formula & system & experimental value & functional & cell volume per atom [A^3/atom] \\
\hline
fluorite-type CoSi$_{2}$ & +2.4% (001) biaxial strain & unstrained CoSi2 (Fm-3m): volume 12.87 Å³/atom (diffraction) & DFT-PBEsol & 12.8 \\